Computed values

Task: estimate the LDA result for PbBeN2 (#122).
Answer: elastic stiffness coefficient c33 211.4 GPa, elastic stiffness coefficient c44 112.2 GPa, Poisson's ratio from the Hill-averaged bulk and shear moduli 0.273, longitudinal acoustic velocity (polycrystalline average) 5.489 km s⁻¹, vt (polycrystal) 3.066 km s⁻¹ and Debye temperature from elastic constants 448.3 K

When Cs2PtCl6 (Fm-3m) at ambient pressure is measured, the optical gap is 2.16 eV (powder).
Task: estimate the HSE06@PBE result for vacancy-ordered double perovskite Cs2PtCl6 (Fm-3m) (at 1 GPa).
Answer: computed band gap Eg 3.25 eV